Simulation summary

Compound & Space group & System & Theory & Remark & Result & expt. \\
\hline
gamma-CuTi-type ZrAg & - & - & EAM (force field) & doubtful: it relaxed to a cell whose proportions differ from the given one's by over 8% & volume per atom 20.4 A^3/atom & volume 19.85 Å³/atom (diffraction) \\
TiO2 & Pbcn & lattice fixed to that of GeO2 & r2SCANh & - & theoretical direct band gap 3.967 eV & unstrained TiO2 (anatase, I41/amd): smallest direct gap 3.98 eV (experiment quoted from earlier work) \\